{"formula": "Mg2SnSiN4", "sg": "C2", "case": "Ga atom occupying a Si lattice site, on 1 of 4 sublattice sites", "xc": "DFT-PBEsol", "lattice constant a [Å]": 10.12, "lattice constant b [Å]": 4.723, "lattice constant c [Å]": 9.398, "mean distance from the doped site to its 4 nearest neighbours [Å]": 1.939, "change in volume per atom [%]": 1.845}
{"formula": "α-quartz SiO2", "sg": "P3221", "measured": "band gap 9.0 eV (quartz, approximate)", "xc": "LAK", "calculated widest gap near the Fermi level [eV]": 6.508, "calculated gap between filled and empty levels [eV]": 6.508}
{"formula": "MgZn5O6", "sg": "Cm", "xc": "DFT-PBEsol", "remark": "doubtful: it includes the strain energy of another functional's geometry", "formation energy [eV/atom]": -1.7}
{"formula": "ordered PdTe1.25Se0.75", "sg": "P3m1", "xc": "DFT-PBEsol", "density [g/cm³]": 8.149, "mean distance to the nearest neighbour [Å]": 2.610, "lattice constant a [Å]": 7.864, "lattice constant c [Å]": 4.948, "mean distance from Te to its 3 nearest neighbours [Å]": 2.667, "mean distance from Se to its 3 nearest neighbours [Å]": 2.575}
{"formula": "RbPb2I5", "sg": "I4/mcm", "xc": "HSE06@PBE", "calculated widest gap near the Fermi level [eV]": 2.664, "calculated gap between filled and empty levels [eV]": 2.664}
{"formula": "NbAs2", "sg": "C2/m", "case": "(100) surface, 12.3 Å film", "xc": "DFT-PBE", "work function [eV]": 4.7}
{"formula": "monoclinic ZrO2", "sg": "P21/c", "measured": "band gap 5.5 eV", "xc": "revTPSS", "calculated band gap [eV]": 3.7}
{"formula": "ordered Ge0.875Si0.125", "sg": "Pmn21", "case": "Al atom occupying a Si lattice site, on 1 of 4 sublattice sites", "xc": "r²SCAN+rVV10", "substitution energy [eV]": 0.2}
{"formula": "IrInBi", "sg": "F-43m", "case": "Sb atom occupying a Bi lattice site, on 1 of 8 sublattice sites", "xc": "vdW-DF-C09", "density of states within about 0.4 eV of the Fermi level [states/eV per atom]": 0.469}
{"formula": "Hf2SiGeO8", "sg": "P-4m2", "xc": "DFT (r2SCAN)", "remark": "doubtful: it includes the strain energy of another functional's geometry", "energy of mixing from HfSiO4 and HfGeO4 in the F-43m structure [meV/atom]": 2.881}
{"formula": "(11-20)-oriented ferroelectric lithium metatantalate surface", "case": "t_film = 5.1 Å", "xc": "SevenNet-l3i5 (machine-learned potential)", "surface energy [J/m2]": 0.9}
{"formula": "Cs2NaGaCl6", "sg": "R-3m", "xc": "DFT-PBE", "volume [Å³/atom]": 30}
{"formula": "BiSb3SeTe5", "sg": "Cm", "xc": "DFT-PBE", "volume [Å³/atom]": 34}
{"formula": "GeAsSe", "case": "neutral Ge vacancy (site 2 of 2) in a sheet, 24-atom supercell", "xc": "PBE+D3(BJ)", "electron affinity [eV]": 4.4}
{"formula": "MnFe4B2Si", "sg": "I4/mcm", "xc": "DFT-PBEsol", "density of states within about 0.4 eV of the Fermi level [states/eV per atom]": 0.886, "spin polarisation near the Fermi level [%]": -20.67, "largest spin moment on one atom [μB]": 1.918}
{"formula": "(11-20)-oriented zinc germanium diarsenide surface", "sg": "R3m", "case": "t_film = 8.0 Å", "xc": "DFT (r2SCAN)", "ionization energy [eV]": 5.1}